Computed values

Within DFT-PBEsol, AlBa2 (I4/mmm, No. 139) is found to have a Θ_D (elastic) of 160.6 K.
Within MACE-MPA-0 (machine-learned potential), Bi4Pt3NiLa4 (P-43m, No. 215) is found to have an aggregate shear-wave velocity V_S of 1.815 km s⁻¹ and a Θ_D (elastic) of 200.9 K.
In experiments on IrGe (Pnma), the band gap is 0 eV (a metal, no gap). IrGe (P63/mmc) was studied in r2SCAN+SOC, where its calculated VBM–CBM gap equals 0.00 eV.
ZnNiRuY2 (Imm2, No. 44) was studied in DFT-HSE06, where its B_0 equals 100 GPa.
Mn6V3NbTa2 (Cmmm, No. 65) (+2% (010) biaxial strain) was studied in BLYP, where its density of electronic states g(E) within roughly 0.4 eV on either side of the Fermi level equals 0.547 states/eV per atom.
Within PET-OMAD-S+D3(BJ) (machine-learned potential), Hg2Be2STe3 (Pmm2, No. 25) is found to have an enthalpy of formation of -0.22 eV atom⁻¹.
PbBa2SiSe6 (C2, No. 5) was studied in DFT-PBEsol, where its volume equals 30.1 A^3/atom.
YBa2S3 (P-3m1, No. 164) was studied in DFT-PBEsol, where its ab-plane ρ × λ equals 23.43 10⁻¹⁶ Ω m², its ρλ along the c-axis equals 80.45 10⁻¹⁶ Ω m², its ν_H equals 0.261, its longitudinal wave speed c_L in a polycrystal equals 4.791 km s⁻¹, its aggregate shear-wave velocity V_S equals 2.726 km s⁻¹ and its Θ_D (elastic) equals 301.1 K.
Within AM05, Zn3CaSe3Te (R3m, No. 160) is found to have a calculated direct gap E_g,dir of 0.692 eV.
Within DFT-HSE06, Zr2CrFe3 (R-3m) (remark: not the ground state; doubtful) is found to have an enthalpy of formation of 0.03 eV atom⁻¹.
Within rMS-RPBEl, BeZnSeTe (Pmm2) (+1.5% uniaxial strain along [001]) is found to have a volume of 23.1 A^3/atom.
SnPd5As (P4/mmm, No. 123) was studied in DFT-r2SCAN, where its ρ(300 K) equals 22.1 μΩ-cm.